Computed values

UO3 [P-3m1, trigonal] / HSE06 / calculated band gap 3.53 eV [measured: UO3 (phase not stated): band gap 2.3 eV]
Na6CdO4 [P42/nmc, tetragonal] / G0W0 with spin-orbit coupling / calculated band gap 3.65 eV
ferroelectric LiNbO3 [R3c] / DD-r2SCANH with spin-orbit coupling / calculated band gap 5.67 eV [measured: band gap 4.0 eV (trigonal)]
NaBeH3 [R-3c, rhombohedral] / HSE06 / calculated band gap 4.36 eV
WSiO4 [C2/m] / PBEsol / calculated band gap 0.00 eV
SiOSe [P21/c] / HSE06 / calculated band gap 4.37 eV
elpasolite Cs2KInF6 [Fm-3m, cubic] / HSE06 / calculated band gap 7.82 eV
NaMgPO4 [I-4, tetragonal] / HSE06 / calculated band gap 6.60 eV
HgSbO3 [P-31m] / HSE06 / calculated band gap 1.90 eV
NaBa2TlPo4 [I-42m, tetragonal] / HSE06 / calculated band gap 0.96 eV
KTlCl4 [I41/a, tetragonal] / HSE06 / calculated band gap 3.51 eV
SrSb2O6 [R32, rhombohedral] / HSE06 / calculated band gap 2.07 eV [measured: SrSb2O6 (P-31m): band gap 5.0 eV (powder, optical)]
Hf2N2S [P-3m1] / r2SCAN+rVV10 / calculated band gap 1.18 eV
beta-GaSe, start: r²SCAN / GW (G0W0@r2SCAN) / calculated band gap 2.16 eV [measured: band gap 1.92 eV (powder, diffuse reflectance)]
ordered CsI1.5Br0.5 [C2/m, monoclinic] / G0W0 with spin-orbit coupling / calculated band gap 3.48 eV
BiScO4 [I41md, tetragonal] / HSE06 / calculated band gap 1.36 eV
Sm2Au2Cd [P4/mbm, tetragonal] / r²SCAN (remark: 4f levels left out) / calculated band gap 0.00 eV
LiBO2 [Pmc21] / HSE06 / calculated band gap 8.44 eV [measured: LiBO2 (P21/c): optical gap 7.56 eV (vacuum-UV transmission cutoff)]
BN [P-6m2] / HSE06 / calculated band gap 5.64 eV [measured: optical gap 6.04 eV (deep-UV cryogenic micro-photoluminescence of the exciton)]
Ca3Pd2H7 [I4/mmm] / r2SCAN+rVV10 / calculated band gap 0.00 eV
NaAgO [I4/mmm, tetragonal] / G0W0 with spin-orbit coupling / calculated band gap 2.87 eV
Li4Sr3Si2N6 [C2/m] / HSE06 / calculated band gap 3.22 eV
TlC2O2 [C2/m, monoclinic] / HSE06 / calculated band gap 2.77 eV
TlCaF3 [R-3, rhombohedral] / HSE06 / calculated band gap 5.28 eV
CdSnP2 [Pmc21, orthorhombic] / LDA / calculated band gap 0.07 eV [measured: CdSnP2 (chalcopyrite, I-42d): band gap 1.17 eV (direct, lowest interband transition A)]
HgSc2S4 [Fd-3m, cubic] / HSE06 / calculated band gap 1.13 eV
Y4N2S3 [C2/m] / r²SCAN / calculated band gap 1.74 eV
NaLiO [P63/mmc, hexagonal] / HSE06 / calculated band gap 4.83 eV
NaSH [Imm2, orthorhombic] / HSE06 / calculated band gap 4.35 eV
TeSeO4 [Ima2, orthorhombic] / G0W0 with spin-orbit coupling / calculated band gap 4.61 eV
Cs2TiW3O12 [Cm, monoclinic] / HSE06 / calculated band gap 4.30 eV [measured: CsTi0.5W1.5O6 (alloy, Fd-3m): band gap 3.5 eV (diffuse reflectance)]
Li2YS2 [P63/mmc, hexagonal] / r2SCAN+rVV10 / calculated band gap 0.00 eV